{"compound": "Li₄BeN₂", "space_group": "Cm, No. 8", "method": "DFT-r2SCAN", "density [g/cc]": 1.81, "cohesive energy per atom [eV/atom]": 3.41}
{"compound": "AcAlF6", "space_group": "R-3", "method": "r²SCAN+rVV10", "net spin moment [Bohr magnetons per atom]": 0.00}
{"compound": "KAg3O2", "space_group": "Cmme", "method": "DFT-r2SCAN", "enthalpy of formation [eV/atom]": -0.49}
{"compound": "Na₂Ca₃Si₃O₁₀", "space_group": "C2/c, No. 15", "method": "DFT-r2SCAN", "enthalpy of formation [eV/atom]": -3.07}
{"compound": "europium monosilicide", "space_group": "Cmcm, No. 63", "method": "DFT-r2SCAN", "volume per atom [Å3/atom]": 24.9}
{"compound": "Y3AlI3", "space_group": "P-31m", "method": "DFT-r2SCAN", "net spin moment [Bohr magnetons per atom]": 0.00}
{"compound": "alpha-Sr₂CrO₄", "space_group": "I4/mmm, No. 139", "method": "r²SCAN+U", "density [g/cc]": 5.29, "energy above the lowest-energy combination of other phases [meV atom⁻¹]": -6}
{"compound": "LaMnGa₂Al", "space_group": "I4̄m2, No. 119", "method": "DFT-r2SCAN", "enthalpy of formation [eV/atom]": -0.58}
{"compound": "scheelite-type SrMoO4", "space_group": "I41/a", "method": "G₀W₀@r²SCAN, before the exciton", "theoretical Eg (G0W0, no excitonic correction) [eV]": 6.22}
{"compound": "WMn2B4", "space_group": "Immm", "method": "DFT-PBE", "largest atomic magnetic moment [μ_B]": 1.67, "spontaneous magnetization [T]": 0.67, "Fermi-level spin polarization magnitude [%]": 40, "E(lowest non-FM order) − E(FM) [meV per magnetic atom]": 29}
{"compound": "EuGaO₂Cl", "space_group": "C2/m, No. 12", "method": "DFT-r2SCAN", "theoretical bandgap energy [eV]": 0.09}
{"compound": "cubic dizirconium carbide", "method": "rev-vdW-DF2", "volume per atom [Å3/atom]": 17.2}
{"compound": "EuSF", "space_group": "P4/nmm, No. 129", "measured": "density = 6.669 g/cm³ (tetragonal PbFCl type, X-ray density)", "method": "DFT-r2SCAN", "density [g/cc]": 6.36, "energy above the lowest-energy combination of other phases [meV atom⁻¹]": 76, "cohesive energy per atom [eV/atom]": 4.91, "density of states at the Fermi energy [per eV per atom]": 0.89}
{"compound": "RbNaS", "space_group": "P4/nmm, No. 129", "measured": "volume = 27.78 Å³/atom (diffraction)", "method": "DFT-HSE06", "volume per atom [Å3/atom]": 27.9}
{"compound": "GdFeF6", "space_group": "R-3", "method": "r²SCAN+U", "theoretical bandgap energy [eV]": 4.03}
{"compound": "CaBe(BH₄)₄", "space_group": "P4̄, No. 81", "method": "r²SCAN+rVV10", "volume per atom [Å3/atom]": 8.1}